Computed values

At the r2SCAN level, the (010) face of CaWO$_4$ (calcium wolframate) [P2/c, no. 13] (terminated by 2 O over Ca, from the bulk band edges) shows an IP of 7.5 eV.

According to HSE06, the (10$\bar{1}$4) face of molysite (iron trichloride) (terminated by Cl over FeCl$_2$, from the bulk band edges) has an IP of 8.7 eV.

At the r2SCAN level, the (101) face of Rb$_7$Au$_5$O$_2$ [Immm, no. 71] (terminated by a half-occupied layer of Rb over Au, from the bulk band edges) shows an IP of 2.4 eV.

At the r2SCAN level, the (010) surface of ZnP4O11 [P-1] (ending in half a plane of O over O, half a plane of O and P2O2, from the bulk band edges) shows an IP of 9.8 eV.

At the HSE06 level, the (10$\bar{1}$) face of Sr$_4$Te$_3$Se [P2/c, no. 13] (terminated by Sr$_4$Te$_3$Se over Sr$_4$Te$_3$Se, from the bulk band edges) shows an IP of 4.8 eV.

As measured, SrTiO3 (cubic perovskite, Pm-3m) has an ionisation energy of 7.5 eV ((001) face, photoelectron spectroscopy). At the HSE06 level, the (101) face of SrTiO$_3$ (strontium titanium oxide) [Imma, no. 74] (terminated by Sr$_2$O$_2$ over O, from the bulk band edges) shows an IP of 4.5 eV.

According to HSE06, the (100) face of Sr$_2$MnGe$_2$O$_7$ melilite (terminated by O over Sr, from the bulk band edges) has an IP of 6.5 eV.

At the r2SCAN level, the (112) face of CsSbClF$_3$ [I$\bar{4}$2m, no. 121] (terminated by SbF$_2$ over 2 F, from the bulk band edges) shows an IP of 6.3 eV.

According to HSE06, the (130) surface of Ba2ZnBi2 [Ibam] (ending in Ba over Bi and BaBi, from the bulk band edges) has an IP of 2.8 eV.

At the HSE06 level, the (100) surface of C12H14O16Zn3 [P-1] (ending in ZnO over H, from the bulk band edges) shows an IP of 8.0 eV.

According to HSE06, the (110) face of cubic barium titanium oxide (terminated by a half-occupied layer of O over BaTiO, from the bulk band edges) has an IP of 6.9 eV.

According to HSE06, the (210) face of pyrite-type magnesium dioxide (terminated by O over Mg, from the bulk band edges) has an IP of 7.2 eV.